Computed values

PBEsol predicts that Hf₂Ti₂CN (Cmmm) has an average volume per atom of 14.0 Å3/atom.

r2SCAN gives the Ru-Cu-Ga compound RuCuGa₂ (P4/mmm) a ρ_0 × λ (∥ c) of 12.00 10⁻¹⁶ Ω m².

r2SCAN predicts that Sc3GaAlN5 (R3m) (+3% uniaxial strain along [0001], other dimensions held) has a static relative permittivity of 11.9.

r2SCAN gives the Mo-Rh-Co compound Mo₂RhCo (Pmmm) (+1.2% strain applied along the [001] axis) a longest Co–neighbour distance in the first coordination sphere of 2.710 angstrom and a mean transverse normal strain of -0.277 %.

HSE06 predicts that barium bromide (Ba₂Br₅) (Ibam) (-2.25% (001) biaxial strain) has a calculated energy band gap of 0.00 eV.

LDA (VWN) predicts that SnGeO₄ (Pmmm) (+4.5% strain applied along the [100] axis) has a calculated minimum direct band gap of 0.552 eV.

SOGGA predicts that calcium nitride (P-3m1) (+1.2% (10-10) biaxial strain) (remark: without LO-TO splitting) has an ω_max(Γ) of 411 cm⁻¹.

PET-OMat-S (machine-learned potential) predicts that the Ba-Co-Ga compound Ba₂CoGa (R3m) (+1% strain applied along the [11-20] axis) has an average volume per atom of 36.4 Å3/atom.

PBEsol predicts that PbZnSeTe (Cc) has a frequency of the lowest Γ-point optical mode (negative values denote imaginary frequencies) of 29.65 cm⁻¹.

LDA gives Cu2In4BiSbTe4 (C222) a heat of formation of -0.16 eV per atom.

r2SCAN gives zirconium carbide (Zr₃C₂) (R-3m) (in the Ta₃C₂ lattice) a near-Fermi-level density of states (DOS, window half-width ≈ 0.2 eV) of 0.364 states/eV per atom, a Drude ħω_p (rms average over x, y and z) of 3.438 eV, a Drude ħω_p (ab-plane component) of 3.448 eV, a c-axis Drude plasma frequency of 3.416 eV, a directionally averaged resistivity–mean free path product of 19.38 10⁻¹⁶ Ω m² and a product of resistivity and electron mean free path in the ab plane of 19.36 10⁻¹⁶ Ω m².

LDA gives KO3 (P21) an average volume per atom of 13.6 Å3/atom. When KO3 (I4/mcm) is measured, the volume is 16.64 Å³/atom (253 K, diffraction).

PBEsol predicts that YTeCl (P4/nmm) has an average volume per atom of 24.4 Å3/atom.

PBEsol predicts that the Zr-Ta-Pt compound Zr₂Ta₂Pt (I4/mmm) has an electrical resistivity at 300 K of 26.7 μΩ-cm.

LDA gives AgBi2AsS2 (I-4m2) (at 1 GPa) (remark: without LO-TO splitting) an ω_max(Γ) of 258 cm⁻¹.

PBEsol predicts that CsHSe3 (P21) (remark: without LO-TO splitting) has an ω_max(Γ) of 1162 cm⁻¹.

r2SCAN gives zirconium disilicide (Cmcm) (-3% strain applied along the [100] axis) a frequency of the lowest Γ-point optical mode (negative values denote imaginary frequencies) of 153.7 cm⁻¹.

HSE06 gives ZrNbSiC (P6₃mc) a calculated energy band gap of 0.00 eV.

PET-OMat-S (machine-learned potential) predicts that indium tin antimonide (InSnSb) (F-43m) (in the InSnBi lattice) has a frequency of the lowest Γ-point optical mode (negative values denote imaginary frequencies) of 51.46 cm⁻¹.

HLE17 gives Sr2AlGeP (P21/m) (on the lattice of Ca2AlGeP) a calculated energy band gap of 0.22 eV.

PBEsol predicts that BeZn3Te4 (I-42m) (+2% biaxial strain in the (001) plane) has an average volume per atom of 26.8 Å3/atom.

HSE06 predicts that Nb4CuSn (I422) (on the lattice of Nb4CuGa) has a near-Fermi-level density of states (DOS, window half-width ≈ 0.2 eV) of 0.549 states/eV per atom.

HSE06 predicts that sodium lanthanum bismuth selenide (Na₂LaBiSe₄) (P2/m) has a frequency of the lowest Γ-point optical mode (negative values denote imaginary frequencies) of 34.47 cm⁻¹.

MACE-MPA-0 (machine-learned potential) gives NaBaSF (P4/nmm) an average volume per atom of 23.3 Å3/atom.